ThNBr [#129]; r2SCAN+rVV10 (remark: without LO-TO splitting); highest-frequency Γ mode without LO–TO splitting 566 1/cm
I2O5 [#14]; r2SCAN+D4 (remark: without LO-TO splitting); highest-frequency Γ mode without LO–TO splitting 843 1/cm; vs experiment: highest zone-centre phonon 834 cm⁻¹ (Raman spectroscopy)